At the r2SCAN + a Boltzmann-Landauer line model level, a polycrystalline bcc Mo interconnect line with a 0.5 nm nonconducting liner (trench twice as deep as wide, 295 K, diffuse walls, grains as long as the conductor is wide) (remark: not checked against measurements; some of the line model's inputs missed their lab checks; the grain boundaries' resistance may not be converged) shows a R/L at 8 nm trench width of 2300 Ω/μm, a R/L at 10 nm trench width of 1180 Ω/μm, a R/L at 15 nm trench width of 367 Ω/μm, a R/L at 20 nm trench width of 167 Ω/μm and a R/L at 50 nm trench width of 16.5 Ω/μm. At the PBE0-D3(BJ)/SMD//B3LYP-D4 with no outer waters level, the aqueous conversion of [Ni(C2O4)(H2O)4] (octahedral, triplet, ligand bound by 2 carboxyl O) to [Ni(C2O4)(H2O)3] (square pyramidal, triplet, ligand bound by 2 carboxyl O) (balanced by liquid water; ligand, in any protonation state: oxalate) (remark: not checked against measurements) shows a standard ΔG at 25 °C of 19.7 kJ/mol. According to PBEsol ΔSCF on r2SCAN+rVV10 geometries, a Cl atom (in CH3Cl3Ta; bonded to Ta; accepting an H bond from O; one of 3 alike) of the adsorbed product of the step O-TaCl4* + AlMe3 → O-TaMeCl3* + AlMe2Cl (earlier: TaCl5 binds at O-H and loses Cl as HCl) on α-cristobalite SiO2(101) with 4.9 single silanols per nm² (coverage 0.61 per nm²) (remark: not checked against measurements; the product may have lower forms) has a Cl 2p3/2 core-electron binding energy (CEBE) shift referenced to the mean CEBE of the inequivalent Cl atoms attached to Ta in an isolated TaCl₅ molecule of -0.99 eV. At the ωB97M(2)//PBE0-D3(BJ) level, the gas-phase reaction ZrCp(NMe2)3 + H2O → Zr(NMe2)3(OH) + CpH (remark: not checked against measurements) shows an enthalpy change of the reaction at 298 K of 33.3 kJ/mol. At the DFT (r2SCAN) level, cubic BaNbO₃ shows a cell parameter a of 4.100 angstrom. Measurements on it find a = 4.039 Å (diffraction). At the RPBE ΔSCF on r2SCAN+rVV10 geometries level, a Cl atom (bonded to Ta; Cl-Ta 2.28 Å; one of 2 alike) of intact adsorbed TaCl5 on 0.25 ML O(fcc)/Ir(111)-(2×2) (coverage 0.98 per nm²) (remark: its lab check passed, but had no case like this; at best metastable, as a reacted form is lower; a bond of the surface opens) shows a Cl 2p3/2 core-level binding energy relative to E_F (calibrated against one experimental peak) of 198.27 eV. According to hybrid DFT (HSE06), the point defect Moᵢ in yttrium aluminum garnet (YAG) (remark: a lower state may be missing; this method missed its lab check on levels) has an E_ZPL (electron capture, initial charge +4) of 3.66 eV, a Franck–Condon shift for electron capture at charge +4 of 1.16 eV, a mean energy of the phonons coupled to electron capture by a center of charge +4 of 82 meV, a Huang–Rhys factor S (lower bound, electron capture, q = +4) of 14.1, a classical ΔE_b for nonradiative electron capture at charge +4 of 1.35 eV and a PL peak position for radiative electron capture by the +4 charge state of 2.50 eV. At the HSE06 on r2SCAN geometries level, Si₃Ge:P (host space group P-4m2, [P] = 3.8×10²⁰ cm⁻³, 3.12% of Ge sites) (ordered alloy, periodic array of neutral dopants, at the undoped r2SCAN lattice, no spin-orbit coupling) (remark: not checked against measurements) shows an energy of the conduction valley at 0.33 of the way from Γ to Z relative to the band edge (undoped host) of 0.180 eV and a change on doping in the energy of the conduction valley at 0.33 of the way from Γ to Z relative to the band edge of 0.027 eV. At the HSE06 on r2SCAN geometries level, an In atom (bonded to 5 O at 2.06 to 2.34 Å) in amorphous In2O3 (defect-free, quenched sample 4) (remark: such values missed their lab check, which had only other elements; a learned potential made the glass) shows a ¹¹⁵In quadrupole coupling C_Q (eQV_zz/h) of -203 MHz. At the hybrid DFT (HSE06) level, oxygen vacancy, low-density amorphous InGaZnO₄, 4.75 g/cc (mean over 6 sites with 1 In + 1 Ga + 1 Zn around the O site, Fermi level at the conduction band minimum, against ½O2) (remark: a learned potential made the glass; not checked against measurements) shows a formation energy in charge state +2 of 4.08 eV. At the rev-vdW-DF2//r2SCAN+rVV10 level, Hf(NO3)4 adsorbed on a full inhibitor layer of acetic acid (bound by AcOH → C2H3O2* + ½ H2; 7.4 per nm²), less one molecule per cell, on bare tungsten(110) (1.48 nm² cell) (remark: not checked against measurements; the adsorbed precursor is ionized, so this holds only at about one per cell) shows a molecular adsorption energy, E(surface + molecule) − E(surface) − E(molecule) of -1.04 eV. At the r2SCAN+rVV10 on rescaled rev-vdW-DF2 geometries level, substitutional Br at the Si site 2.1 Å below the Sc-terminated ScSi(010) surface (axes c < a < b) (remark: the same calculation in rev-vdW-DF2 missed its lab check on pure metals) shows a Br_Si defect formation energy with chemical potentials fixed by gas-phase HBr minus ½ H₂ for Br and the elemental solid for Si of 1.05 eV and a seg. energy (ref. like site at depth 5.4 Å, negative favors this site) of -0.43 eV. According to DFT (PBEsol), Ge (germanium) [Fd3̄m, #227] (under a constant hydrostatic pressure of 4 GPa, in tension along [111], other stresses relaxed, stress and strain counted from the hydrostatic state) has a true stress σ at a tensile strain of 1% of 1.56 GPa, a true stress σ at a tensile strain of 2.5% of 3.82 GPa, a true stress σ at a tensile strain of 5% of 7.24 GPa, a true stress σ at a tensile strain of 7.5% of 10.3 GPa, a true stress σ at a tensile strain of 10% of 12.9 GPa and a true stress σ at a tensile strain of 12.5% of 14.7 GPa. According to transition-state theory on optB88-vdW//r2SCAN+rVV10, the reaction O-H* + HfCp(NMe2)3 → O-Hf(C5H5)(NMe2)2* + HNMe2 (HfCp(NMe2)3 = (cyclopentadienyl)tris(dimethylamido)hafnium) at a full inhibitor layer of ethanol (bound by EtOH + OH* → C2H5O* + H2O; 5.9 per nm²), less one molecule per cell, on amorphous HfO₂ with 6.7 OH/nm² (1.19 nm² cell, gas at 10 Pa) (remark: not checked against measurements; one patch of a glass that a learned potential made; with estimated vibrations) has an Arrhenius parameter E_a for the rate constant from the adsorbed state at 250 °C of 2.22 eV, a log10(k/s⁻¹) from the adsorbed state at 250 °C of -13.3 and a log10 of the probability of reaction per gas-surface collision at 250 °C of -24.2. At the RPBE-D3//r2SCAN+rVV10 level, SiH4 adsorbed on zinc-blende ZnS(110), with one H2S for each top Zn, a third of them split into SH and H (coverage 0.82 per nm², intact) (remark: not checked against measurements; the surface is metastable, as it has a lower form) shows an adsorption energy E_ads (negative = exothermic) of -0.24 eV. According to r2SCAN+rVV10, P21/c ZrO₂ with 9.38% of the cations replaced by Y and 9.38% by V (stress-free, one quasi-random Zr26Y3V3O64 cell) (remark: not checked against measurements) has an ε_∞ (mean) of 5.06.